Calculated properties

formula; symmetry; case; functional; remark; calculated bandgap [eV]; experimental value
ScY3Ag2 intermetallic; P4/mmm; on the lattice of LaY3Ag2; HSEsol; -; 0.0; -
cesium calcium cadmium telluride Cs2CaCd2Te4; C2/m; -; r2SCAN+D3(BJ)-ATM; -; 2.0; -
AgTaCu2 intermetallic; P-6m2; -; r2SCAN+SOC; -; 0.0; -
Ir3In intermetallic; Pm-3m; -; DFT (PBEsol); -; 0.0; -
Ca2CdTe2S; Immm; -; r2SCAN+D4; -; 1.2; -
vanadium palladium selenide VPd3Se4; P-43m; -; HSE06 hybrid DFT; -; 0.0; -
sodium cadmium iridium hydride NaCdIrH6; F-43m; -; HSE06 hybrid DFT; -; 4.6; -
KInC2O6; R-3; +1.6% biaxial strain in the (0001) plane; TM; -; 3.6; -
ordered TiW0.5Mo0.5C2; P2/m; -; DFT (PBEsol); -; 0.0; -
aluminium trichloride; R-3; at 3 GPa; r2SCAN+D3(BJ); -; 5.9; -
SrZnO2; R-3m; +1.2% biaxial strain in the (0001) plane; HSE06 hybrid DFT; -; 3.8; SrZnO2 (Pnma): band gap 3.95 eV (nanostructure, optical absorption edge)
yttrium indium gallium nitride YIn2GaN4; P-42m; -; TM; -; 0.6; -
RhPt4Al5; P4/mmm; on the lattice of RhNi4Al5; DFT-LDA; -; 0.0; -
Zr2Co intermetallic; I4/mmm; -; DFT (PBEsol); -; 0.0; Zr2Co (I4/mcm): band gap 0 eV (a metal, no gap)
VAu intermetallic; P4/nmm; -; PBEsol+DMFT; -; 0.0; -
Li2MgCdN2; R3m; on the lattice of Li2MgZnN2; HSE06 hybrid DFT; -; 2.0; -
tungsten aluminum germanide W4AlGe; I422; -; r2SCAN meta-GGA; -; 0.0; -
Ag4Cu; Immm; -; DFT-LDA; -; 0.0; -
molybdenum iridium silicide Mo2IrSi3; P4/mmm; +3% biaxial strain in the (110) plane; HSE06 hybrid DFT; -; 0.0; -
HfZr2TiN2; Pm; -; HSEsol; -; 0.0; -
MgAs2S6; C2/m; -; r2SCAN meta-GGA; doubtful: it relaxed to a cell whose proportions differ from the given one's by over 8%; 0.0; -
magnesium cadmium mercury telluride MgCd3Hg2Te6; P3m1; +3.6% uniaxial strain along [1-100], other dimensions held; AM05; -; 0.0; -
MoNiAl2 intermetallic; Fm-3m; +3% biaxial strain in the (001) plane; HSE06 hybrid DFT; -; 0.0; -
lutetium nitride Lu5N4; R-3m; on the lattice of Sc5N4; HSE06+D3(BJ); -; 0.0; -
InGeS3; C2/m; -3% biaxial strain in the (001) plane; optB86b-vdW; -; 1.2; -
magnesium cadmium sulfide MgCd2S3; P3m1; -; TASK; -; 3.1; -
Rb2BiOF5; I4mm; -; HSE06 hybrid DFT; -; 3.9; -
Ga3AlPN3; Pm; +1.6% uniaxial strain along [100]; SG4; -; 0.0; -
KHCl2; I4/mcm; -; DD-r2SCANH; -; 9.0; -
TiNbRu4Al2; Pmm2; -; DFT (PBEsol); -; 0.0; -
Ta3W6NbMo2; Immm; -; HSE06 hybrid DFT; -; 0.0; -
indium gallium zinc oxide; R3m; at 10 GPa; HSE06 hybrid DFT; -; 3.3; InGaZnO4 (R-3m) at ambient pressure: band gap 3.27 eV (powder, optical gap)